| Formula | Symmetry | System | Theory | Remark | Result | experimental value |
|---|---|---|---|---|---|---|
| BaSrZrPbO$_{6}$ | Pmm2 | same cell size and shape as BaSrTiPbO$_{6}$ | PBE | - | avg. NN distance r$_{NN}$ 2.187 Å; ⟨d$_{NN}$⟩ (Zr site, 5-fold coordination) 2.025 Å | - |
| In2PSb | P3m1 | - | PBEsol | - | formation energy per atom -0.08 eV per atom | - |
| TiMo2TaS8 | P3m1 | - | PBE+D3(BJ) | - | average DOS within approximately ±0.4 eV of the Fermi level 0.283 states/eV per atom | - |
| Ni$_{3}$Cu$_{3}$Sn$_{2}$ | Pm | uniaxial strain ε = -1% along [100] | LDA | - | volume 12.6 Å3/atom | - |
| MgCd$_{2}$MnS$_{4}$ | Pm | [100]–[001] shear strain: +1.8% | PBEsol | - | net magnetization 0.62 Bohr magnetons per atom | - |
| HfVB2 | Pmn21 | +2.25% shear strain between [001] and [010] | r²SCAN | - | average DOS within approximately ±0.2 eV of the Fermi level 0.397 states/eV per atom; elastic strain energy 3.223 meV/atom; σ$_{shear}$ 4.212 GPa | - |
| Al$_{2}$NP | P$\bar{6}$m2 | - | PBE+D3(BJ) | - | theoretical density 2.134 g/cm3; avg. NN distance r$_{NN}$ 2.081 Å; unit cell dimension a 3.604 Å; unit-cell edge length c 6.843 Å; ⟨d$_{NN}$⟩ (Al site, 3-fold coordination) 2.081 Å | - |
| Zn3S2Te | P3m1 | - | r²SCAN | - | compression modulus 65 GPa | - |
| TaWSe4 | P-3m1 | +0.5% biaxial strain in the (0001) plane | r²SCAN+D3(BJ) | - | volume 21.5 Å3/atom | - |
| HfTa$_{2}$Nb$_{3}$C$_{6}$ | Cm | - | r²SCAN | - | average DOS within approximately ±0.4 eV of the Fermi level 0.302 states/eV per atom | - |
| MoReS$_{4}$ | - | sheet | PBE | - | average DOS within approximately ±0.2 eV of the Fermi level 0.483 states/eV per atom | - |
| Sr2ZrSnO6 | I4/m | - | PBE0@PBE | - | computed VBM–CBM gap 6.79 eV | - |
| β-quartz SiO$_{2}$ | - | uniaxial strain ε = +0.5% along [11$\bar{2}$0] | r²SCAN | - | volume 13.7 Å3/atom | unstrained SiO2 (P6222): volume 13.23 Å³/atom (diffraction) |
| ordered Hf$_{0.25}$Ti$_{0.75}$Si$_{2}$ | C222 | biaxial ε$_{∥}$ = -1%, (001) plane | PBEsol | - | unit cell dimension a 8.201 Å; lattice parameter b 8.532 Å; unit-cell edge length c 4.850 Å; theoretical density 5.351 g/cm3; avg. NN distance r$_{NN}$ 2.525 Å; shortest center-to-vertex distance in the Hf coordination polyhedron 2.610 Å | - |
| Sr$_{2}$BiNbO$_{6}$ | Amm2 | - | r²SCAN+rVV10 | - | electron band mass 0.83 m_0 | - |
| Ga$_{6}$P$_{5}$As | P3m1 | biaxial ε$_{∥}$ = -1%, (0001) plane | GFN1-xTB (tight binding) | - | volume 22.4 Å3/atom | - |
| 4H-SiC | P6$_{3}$mc | - | HSE06@PBE | - | computed VBM–CBM gap 3.19 eV | band gap 3.26 eV (4H, below 5 K) |
| Co3Ni2Si10 | C2/m | -1% uniaxial strain along [100] | r²SCAN | - | average DOS within approximately ±0.4 eV of the Fermi level 0.204 states/eV per atom; elastic strain energy 1.023 meV/atom; uniaxial stress σ (positive in tension) -2.707 GPa | - |
| GeF$_{2}$ | P4$_{2}$/mnm | - | PET-OMat-S (machine-learned potential) | doubtful: it includes the strain energy of another functional's geometry | energy difference ΔE with respect to the P212121 phase 126.0 meV/atom | - |
| Cu$_{2}$SnMoTe$_{6}$ | R3 | - | RPBE | - | average DOS within approximately ±0.2 eV of the Fermi level 0.564 states/eV per atom | - |
| NbBr$_{5}$ | I4/m | - | r²SCAN | doubtful: it includes the strain energy of another functional's geometry | formation energy per atom -1.07 eV per atom | NbBr5 (monoclinic): formation enthalpy -556 kJ/mol (298 K) |
| Zr2Se3S | - | sheet, +3% biaxial strain in its plane | GFN1-xTB (tight binding) | doubtful | electron band mass 1.24 m_0 | - |
| Fe2PtPd2Ni3 | Pmm2 | - | PET-OMat-S (machine-learned potential) | - | lowest optical-branch frequency at the BZ center (negative for an imaginary mode) 105.4 cm-1 | - |
| FeCo$_{2}$PdNi$_{4}$ | P$\bar{4}$m2 | - | EAM (force field) | - | lowest optical-branch frequency at the BZ center (negative for an imaginary mode) 128.7 cm-1 | - |